Calculated properties

AsCd4P2Rb [R-3m], (0001) biaxial strain, ε = +0.5% | r2SCAN (remark: without LO-TO splitting) | top optical phonon 273 cm-1
Ru3IrNi2 [P3m1] | PET-OMat-S (machine-learned potential) (remark: without LO-TO splitting) | top optical phonon 270 cm-1
HfAuGa [F-43m] | PET-OMat-S (machine-learned potential) (remark: without LO-TO splitting) | top optical phonon 167 cm-1
AuCu3Pd2 [P4/mmm] | EAM (force field) (remark: without LO-TO splitting) | top optical phonon 208 cm-1
CaNiRhSi2 [I-4m2], [110] axis strained uniaxially by +2.4% | HSE06 (remark: without LO-TO splitting) | top optical phonon 373 cm-1
AgAuCuSbSe4 [P222] | PET-MAD-S 1.6 (machine-learned potential) (remark: without LO-TO splitting) | top optical phonon 187 cm-1
CdSb4Sn2Zn [I-4] | PBEsol (remark: without LO-TO splitting) | top optical phonon 189 cm-1
HfS4Sr2 [Pbam], [010] axis strained uniaxially by -1% | PBEsol (remark: without LO-TO splitting) | top optical phonon 331 cm-1
FePbRuZr [F-43m] | AM05 (remark: without LO-TO splitting) | top optical phonon 209 cm-1
AgCuGa2Se4 [I-4], P = 4 GPa | PET-OMAD-S+D3(BJ) (machine-learned potential) (remark: without LO-TO splitting) | top optical phonon 280 cm-1
CuHf [P4/nmm] | r2SCAN (remark: without LO-TO splitting) | top optical phonon 177 cm-1
wurtzite aluminum nitride [P6_3mc] | r2SCAN (remark: without LO-TO splitting) | top optical phonon 742 cm-1; vs lab value: AlN (F-43m): highest zone-centre phonon 646 cm⁻¹ (film, infrared spectroscopic ellipsometry)
Hg3Se4Zn [R3m], +2% (11-20) biaxial strain, out-of-plane dimension fixed | MACE-MPA-0 (machine-learned potential) (remark: without LO-TO splitting) | top optical phonon 184 cm-1
Ra2YSbO6 [Fm-3m] | PET-MAD-S 1.6 (machine-learned potential) (remark: without LO-TO splitting) | top optical phonon 657 cm-1
ClFILa [R3m], +1.5% (0001) biaxial strain, out-of-plane dimension fixed | PET-MAD-S 1.6+D3(BJ) (machine-learned potential) (remark: without LO-TO splitting) | top optical phonon 276 cm-1
Ag2HgSe4 [I4_1/a] | optB88-vdW (remark: without LO-TO splitting) | top optical phonon 197 cm-1